smithsonite (ZnCO3) (R-3c) by DFT (PBEsol) -> total (electronic + ionic) dielectric constant 10; vs lab value: static permittivity = 9.5 (smithsonite)
MoTe2, neutral Mo-on-Te antisite (site 1 of 2) in a sheet, 36-atom cell by DFT (PBE) (remark: doubtful) -> electron work function 4.4 eV
CuSnO<sub>2</sub> (#6), neutral V<sub>Sn</sub> center (site 3 of 3), supercell size: 24 atoms, reference: pure elements by DFT (PBE) (remark: doubtful: it includes the strain energy of another functional's geometry) -> energy of formation 2.4 eV
(11-20)-oriented CdHgSTe surface (#156), film 4.4 angstroms in thickness by DFT (PBEsol) -> computed lowest direct bandgap 1.844 eV
(11-20)-oriented InGa<sub>3</sub>AlP<sub>5</sub> surface (#160), film 3.9 angstroms in thickness by DFT (PBEsol) -> IP 5.6 eV
zinc-blende mercury sulfide by PET-OMAD-S+D3(BJ) (machine-learned potential) -> volume per atom 25 Å3/atom; vs lab value: volume = 25.05 Å³/atom (diffraction)
CsCaBrCl<sub>2</sub> (#123) by PET-OMat-S+D3(BJ) (machine-learned potential) -> volume per atom 33 Å3/atom
InGa<sub>5</sub>N<sub>6</sub> (#156) by DFT (PBE) -> lattice parameter a 3.273 Å, unit cell dimension c 16.08 Å
Cr (Im-3m), (111) surface, 5.7 Å film by WC (remark: doubtful: it includes the strain energy of another functional's geometry) -> surface energy per unit area 3.9 J/m²; vs lab value: Cr (bcc, Im-3m): mean surface energy = 2.32 J/m² (best value, extrapolated to 0 K)
Cd<sub>2</sub>MgZn<sub>7</sub>Te<sub>10</sub> (#6) by DFT (PBEsol) -> average distance d<sub>avg</sub> from Zn to the 4 nearest atoms 2.649 Å, average distance d<sub>avg</sub> from Mg to the 4 nearest atoms 2.754 Å
C49 TiSi2 (Cmcm), (001) surface, 8.9 Å film by DFT (PBEsol) -> average DOS within approximately ±0.2 eV of the Fermi level 0.367 states/eV per atom
ZrSiO4 (I-4m2), (100) surface, 5.6 Å film by DFT (PBE) (remark: doubtful: it includes the strain energy of another functional's geometry) -> surface energy per unit area 0.6 J/m²
(101)-oriented tetragonal titanium hydride surface, film 7.6 angstroms in thickness by DFT (PBEsol) -> average DOS within approximately ±0.2 eV of the Fermi level 0.524 states/eV per atom
TiSnS<sub>4</sub>, film, in (110) orientation,, film thickness ~8 Å, plane indexed on the ordered lattice by HSE06 hybrid DFT -> IP 6.6 eV
MgZnGeO4 (Imma), Cu substituting for Zn, 1 in 4 by revPBE+D3(BJ) -> computed electronic gap between occupied and empty levels 1.220 eV
(110)-oriented chalcopyrite Ga<sub>2</sub>PAs surface, film 17.7 angstroms in thickness by PBE+D3(BJ) -> CBM depth below vacuum 4.0 eV